KNO (space group C2/m) by HSE06+D3 => net magnetic moment μ 0.0 μB per atom
NaBaAu4 (space group P6/mmm) by linear response in PBEsol => λ_e-ph 0.27
Ruddlesden-Popper Sr2TiO4 (space group I4/mmm) by r²SCAN+rVV10 => E_form -3.4 eV per atom; vs measured: formation enthalpy = -2287.4 kJ/mol (298 K)
CuIrLi2 (space group P-6m2) by r2SCAN meta-GGA => phonon-limited resistivity along the most conductive direction at 300 K 7.97 uOhm cm, electrical resistivity anisotropy ratio (max/min) 10.26, phonon contribution to the resistivity at 77 K (Ziman formula, r2SCAN meta-GGA) 1.91 uOhm cm, r2SCAN phonon-limited TCR at 300 K 0.36 % per K, r2SCAN Drude scattering time τ at 300 K 9.3 fs, intraband plasma energy at the r2SCAN level 6.78 eV
Mo6C2H (space group P-31m) by r2SCAN meta-GGA => mean atomic volume 12 Å3/atom
Nb2NaO4Br3 (space group Cmm2) by r²SCAN+rVV10, at 0 K, by one route => P_s 27.9 μC/cm²
selenium dioxide (space group P6_3/m) by r²SCAN+rVV10 => mean atomic volume 16 Å3/atom; vs measured: SeO2 (P42/mbc): volume = 14.65 Å³/atom (173 K, diffraction)
AgAlS2 (space group R3m) by HSE06 hybrid DFT => calculated minimum direct band gap 2.82 eV; vs measured: AgAlS2 (I-42d): band gap = 3.13 eV (single crystal, room-temperature gap)
NbTi4C4N (space group R-3m) by r2SCAN meta-GGA => mean atomic volume 10 Å3/atom
CaCu5-type Co5Y by r2SCAN meta-GGA => net magnetic moment μ 1.3 μB per atom; vs measured: saturation moment per atom = 1.39 μB (CaCu5 type, 4.2 K)
TaSbO4 (space group C2/c) by r²SCAN+rVV10 => net magnetic moment μ 0.0 μB per atom
TaNF (space group Pmmn) by r²SCAN+rVV10 => crystal density 9.42 g cm⁻³, signed distance to the hull of all other phases (positive above) 187 meV/atom, cohesive energy of the solid 6.71 eV per atom, DOS at the Fermi level 0.33 per eV per atom
Rh4Co2Nb3B6 (space group P1) by r2SCAN meta-GGA => mean atomic volume 11 Å3/atom
spinel ZnGa2O4 (space group Fd-3m) by a calculation of effective masses (r²SCAN on HSE06's structure, without spin-orbit coupling) => minimum eigenvalue of the hole effective-mass tensor 2.07 m_e, hole effective mass in the heaviest direction 2.07 m_e, energy separation to the next band at the valence band maximum 0.37 eV, smallest vertical gap to the next band up among states near the conduction band edge 3.54 eV, closest approach in energy of the top valence band to the next lower band around the VBM 0.00 eV
ZnBe2P2 (space group P-3m1) by r2SCAN meta-GGA => r2SCAN resistivity of a square wire of width 8 nm at 300 K 118.8 uOhm cm
damiaoite (In2Pt) by isotropic Eliashberg theory in PBEsol => isotropic Eliashberg T_c 0.0 K
IrLa2As (space group Fm-3m) by optB86b-vdW => mean atomic volume 24 Å3/atom
Ta6Cu4Ga3 (space group Pnma) by r2SCAN meta-GGA => crystal density 13.30 g cm⁻³, signed distance to the hull of all other phases (positive above) 1 meV/atom, cohesive energy of the solid 5.74 eV per atom, DOS at the Fermi level 0.49 per eV per atom
CrB-type calcium monosilicide by DFT (PBEsol) => resistivity ρ at 300 K 32 uOhm cm; vs measured: resistivity = 61.8 μΩ cm (CrB type, 300 K, four-point van der Pauw)
Ag3TaHf2Lu2 (space group P4/mmm) by r2SCAN meta-GGA => calculated energy band gap 0.0 eV
MgNaSb (space group F-43m) by r²SCAN with spin-orbit coupling => CB-edge spin splitting Δ_c from r2SCAN 0.000 meV, r2SCAN spin splitting at the valence band maximum 0.000 meV, spin-orbit split-off energy Δ_SO (r2SCAN) 0.603 eV, valley splitting Δ_v of the valence band edge at the r²SCAN level 0.000 meV
SmVO4 (space group I41/a) by PBEsol, of the electrons alone, at long wavelengths => optical refractive index 2.240, birefringence magnitude 0.093
tantalum monosulfide (space group P-6m2) by rev-vdW-DF2 => mean atomic volume 15 Å3/atom
FeTc3Nb2 (space group P4/mmm) by r2SCAN meta-GGA => largest atom-resolved magnetic moment 3.12 μB, μ_0M 0.45 T, absolute DOS spin polarization at E_F 53 %, magnetic energy difference ΔE = E_other − E_FM (lowest-energy other order) 16.6 meV per magnetic atom
OsLaGe3 (space group I4mm) by r2SCAN meta-GGA => E_form -0.6 eV per atom
ordered Ge0.5Si0.5S2 (space group P-42c) by HSE06 hybrid DFT => calculated energy band gap 2.2 eV
Cu2Si9P5 (space group Pmm2) by r2SCAN meta-GGA => net magnetic moment μ 0.0 μB per atom
TiNd2O2N2 (space group Cmce) by r2SCAN meta-GGA (remark: 4f moments left out) => net magnetic moment μ 0.0 μB per atom
rock-salt YbSe (space group Fm-3m) by r²SCAN+rVV10 => mean atomic volume 24 Å3/atom; vs measured: volume = 26.09 Å³/atom (diffraction)
beta-tin selenide by vdW-DF-cx => net magnetic moment μ 0.0 μB per atom
CsYMo2O8 (space group P2/c) by HSE06 hybrid DFT => static ε_r 11
Li3AgSe2 (space group Ibam) by HSE06 hybrid DFT => calculated energy band gap 3.2 eV